Calculated properties

FeTiH2 in Cmmm, No. 65, Al at the Fe position (Al_Fe), x_Al = 25% by GGA-PBEsol (remark: doubtful) => ΔV_atom/V_atom 5.583 %
α-AlCaF5, Ge at the Al position (Ge_Al), substituted fraction x = 1/4 by r²SCAN0 => theoretical maximum gap around the Fermi energy 4.432 eV, theoretical HOMO-LUMO energy gap ΔEHL 2.711 eV, total magnetic moment per cell 1 μ_B, maximum spin magnetic moment on a single atom 0.438 μ_B
In2BAlN4 (100) surface in I-4, No. 82, film thickness 11.4 Å by r²SCAN => conduction band minimum below the vacuum level 4.81 eV
AlSc2GaO6 in R3, No. 146 by SevenNet-l3i5 (machine-learned potential) => mean atomic volume 10.5 A^3/atom
V2O5 (010) surface in Pmmn, No. 59, film thickness 5.8 Å by LDA => VBM depth below vacuum 6.57 eV
SnGeN2 (010) surface in Ima2, No. 46, film thickness 3.9 Å by GGA-PBE => mean NN distance 1.883 Å, slab thickness between the outermost nuclei 2.264 Å, minimum distance between any two atoms 1.741 Å
WMoS4 in C2/m, sheet, 4 layers by GGA-PBE => theoretical bandgap energy 0.98 eV [observed: WMoS4 (alloy, P63/mmc): band gap = 2.2 eV (1 layer, 300 K, scanning tunnelling spectroscopy)]
rock-salt InN in Fm-3m, (110) surface, 21.4 Å film by GGA-PBEsol => mean NN distance 2.287 Å, slab thickness between the outermost nuclei 19.65 Å, minimum distance between any two atoms 2.193 Å